Calculated properties

Compound  Space group  System  Functional  Remark  Result  expt.
In$_7$Bi  P$\bar{6}$m2, No. 187  neutral vacancy on the In sublattice (site 2 of 3), 24 atoms/cell  PBEsol  -  average displacement of first-nearest-neighbor atoms away from the defect site -0.060 Å; displacement d$_{max}$ of the most displaced host atom 0.126 Å  -
TaSiAs  P4/nmm, No. 129  (100)-oriented surface, t$_{film}$ = 8.8 Å  PET-OMAD-S (machine-learned potential)  -  surface energy σ 2.05 J/m2  -
Fe$_2$GaN  P2$_1$, No. 4  -  PBEsol  -  calculated bandgap energy 0.00 eV  -
ordered As$_2$S$_2$Te$_{0.5}$Se$_{0.5}$  Imm2, No. 44  -  rev-vdW-DF2  -  effective mass of electrons 0.61 m_e  -
ordered In$_{0.5}$Ga$_{0.5}$As$_{0.5}$Sb$_{0.5}$  R3m, No. 160  (11$\bar{2}$0)-oriented surface, t$_{film}$ = 8.6 Å  r2SCAN  -  ionization potential (IP) 4.95 eV  -
Mg2TiSiO6  Cm  -  MACE-MPA-0 (machine-learned potential)  -  formation energy from the elements -2.87 eV per atom  -
tetrataenite (NiFe)  -  (110)-oriented surface, t$_{film}$ = 8.7 Å  PBEsol  -  density of states N(E) averaged over approximately E$_F$ ± 0.2 eV 0.874 states/eV per atom; DOS spin polarization near E$_F$ -58.20 %; highest spin moment of any atom 2.906 μB  -
TiPdGe  P$\bar{6}$2m, No. 189  (10$\bar{1}$0)-oriented surface, t$_{film}$ = 9.5 Å  PBE  -  WF 4.25 eV  -
InP  -  (110) film, about 13 Å thick, with N for the outermost P  HSE06@PBE  doubtful: the gap is so narrow that the bands may be crossed or inverted  calculated bandgap energy 0.10 eV  -
ordered W$_{0.5}$Mo$_{0.5}$SSe  P3m1, No. 156  neutral vacancy on the Se sublattice (next to 3 W), 24 atoms/cell  LDA  -  calculated max. energy gap near E$_F$ 0.345 eV; calculated energy gap between occupied and unoccupied states 0.345 eV  W0.5Mo0.5SSe (alloy, P63/mmc): optical gap = 1.74 eV (nanostructure, UV-Vis absorbance)
In$_2$GaP$_3$  I$\bar{4}$m2, No. 119  Ge substitutional on Ga, -1% biaxial strain in the (001) plane (indexed on the ordered cell), 1 in 5  r2SCAN  -  calculated max. energy gap near E$_F$ 1.018 eV; calculated energy gap between occupied and unoccupied states 0.000 eV  -
ordered Zr$_{0.5}$Ti$_{0.5}$Si  Pmn2$_1$, No. 31  -  PBE  -  cell volume per atom 16.3 A^3/atom  -
SnGeSi3  R3m  Sb substituting for Sn (site 2 of 2), 1 in 6  PBEsol  doubtful: it relaxed to a cell whose proportions differ from the given one's by over 8%  substitutional energy 0.55 eV  -
BiSbSeTe$_2$  Pm, No. 6  two-dimensional crystal, 2-layer stack  HSE06@PBE  -  calculated direct band gap 0.759 eV  -
TaW$_3$Se$_8$  P$\bar{6}$m2, No. 187  -  PBE  doubtful  density of states N(E) averaged over approximately E$_F$ ± 0.4 eV 0.202 states/eV per atom  -
Zr$_2$CN  P4/mmm, No. 123  (110)-oriented surface, t$_{film}$ = 13.8 Å  PW91  doubtful: it includes the strain energy of another functional's geometry  surface energy σ 1.41 J/m2  -
CsOs$_2$O$_6$  I4$_1$/amd, No. 141  neutral vacancy on the Cs sublattice, 36 atoms/cell  r2SCAN  -  density of states N(E) averaged over approximately E$_F$ ± 0.4 eV 0.591 states/eV per atom  -
Ti$_2$MoSi$_6$  C222, No. 21  -  LDA  -  calculated bandgap energy 0.00 eV  -
P-aurous bromide  -  Cd substitutional on Au, 25% Cd doping, +1.2% biaxial strain in the (001) plane  PBE+D3(BJ)  -  unit-cell parameter a 4.257 Å; unit-cell parameter c 12.96 Å; mean distance between the dopant and its 2 nearest neighbours 3.009 Å; change in average atomic volume 6.199 %  -
MoSi2C3  Imm2  (010) surface, 4.8 Å film  PBEsol  -  mean distance to the closest neighbouring atom 1.821 Å; film thickness (nucleus to nucleus) 3.361 Å; shortest interatomic distance 1.765 Å  -
magnesium chromite  I4$_1$/amd, No. 141  Zn substitutional on Mg, substituted fraction x = 1/4  PBEsol  -  unit-cell parameter a 5.917 Å; unit-cell parameter c 8.123 Å; mean distance between the dopant and its 4 nearest neighbours 1.953 Å; change in average atomic volume -0.169 %  -
ordered CrOBr$_{0.25}$Cl$_{0.75}$  -  two-dimensional crystal  HSEsol  -  calculated bandgap energy 3.19 eV  -
Sr2NF  R-3m  -  PBE+D3(BJ)  -  effective mass of electrons 0.33 m_e  -
Sn3Ge3N8  Pm  -  PBE+D3  -  calculated max. energy gap near E$_F$ 0.745 eV; calculated energy gap between occupied and unoccupied states 0.745 eV  -